PBEsol predicts that Hf2MoIn (Cmmm) has a volume of 19 Å³/atom.
vdW-DF-C09 predicts that Rb6Au4BrCl (I4/mmm, No. 139) has a formation energy of -0.9 eV/atom.
PBEsol gives Ca4Te3O (Pm-3m) a transverse speed of sound in a polycrystal of 2.625 km/s and an elastic Debye temperature of 285.6 K.
PET-MAD-S 1.6 (machine-learned potential) gives CuPt4 (I4/m, No. 87) (-1.6% biaxial strain in the (001) plane) a lowest optical phonon at the zone centre (negative if imaginary) of 102.4 cm⁻¹.
GW (G0W0@HSE06) gives GaBiSbInO6 (R3, No. 146) (at 2 GPa) a calculated smallest direct gap of 4.749 eV.
LDA gives GaAl3N3Sb (Cm) a volume of 15 Å³/atom.
PBEsol predicts that zinc (R-3m, No. 166) has a volume of 14 Å³/atom. In the lab, Zn (P63/mmc) shows a volume of 15.21 Å³/atom (diffraction).
HSE06 predicts that RbGaBr3 (C2/m, No. 12) has a calculated band gap of 4.1 eV.
r2SCAN+SOC predicts that TaMoN2 (Pmm2) has a formation energy of -0.9 eV/atom.
r2SCAN predicts that HfCuSn (F-43m, No. 216) has a density of 10.24 g/cm³, a mean distance to the nearest neighbour of 2.668 Å, a lattice constant a of 6.162 Å and a mean distance from the Cu site to its 8 nearest neighbours of 2.668 Å.
r2SCAN+D3(BJ) gives HfNbSe2Te2 (P-3m1, No. 164) a lowest optical phonon at the zone centre (negative if imaginary) of 25.18 cm⁻¹.
mBJ predicts that RbPbSbCl6 (P312, No. 149) (at 1 GPa) has a calculated band gap of 3.9 eV.
HSE06 gives In3GaP2Sb2 (C2, No. 5) a volume of 28 Å³/atom.
SG4 gives LaIr5Al2 (I4/mmm, No. 139) a formation energy of -0.5 eV/atom.
SCAN+rVV10 gives ZnIn2S2TeSe (P1, No. 1) a formation energy of -0.7 eV/atom.
HSE06 predicts that Sn7C (Pmm2, No. 25) (-0.75% uniaxial strain along [001]) has a calculated band gap of 0.0 eV.
HSE06 gives ScB3N4 (P-4m2) a calculated smallest direct gap of 2.348 eV.
PET-OMat-S (machine-learned potential) gives In2Ga3As3P2 (R3m, No. 160) a volume of 25 Å³/atom.
PBEsol gives cuprous chromite (Cmcm, No. 63) a largest spin moment on one atom of 2.394 μB. When CuCrO2 (R-3m) is measured, the ordered moment is 2.8 μB (single crystal, for Cr, 5 K, neutron diffraction).
PBEsol predicts that rock-salt barium telluride (Fm-3m, No. 225) (+3% biaxial strain in the (110) plane, other dimensions held) has a lowest optical phonon at the zone centre (negative if imaginary) of 75.64 cm⁻¹.
r2SCAN predicts that In3AlPAs3 (R3m, No. 160) (-1.5% uniaxial strain along [1-100]) has a volume of 26 Å³/atom.
r2SCAN gives cobalt monoboride (P63/mmc, No. 194) a phonon-limited resistivity at 300 K of 6 μΩ cm. Experiment gives CoB (Pnma) a resistivity of 76 μΩ cm (298 K).
HSE06 gives B4AsP3 (Cm, No. 8) (remark: doubtful: it includes the strain energy of another functional's geometry) an energy of mixing from BP and BAs in the P63mc structure of 13.34 meV/atom.
HSE12 predicts that SrAuSi (P63/mmc, No. 194) has a density of states within about 0.2 eV of the Fermi level of 0.543 states/eV per atom.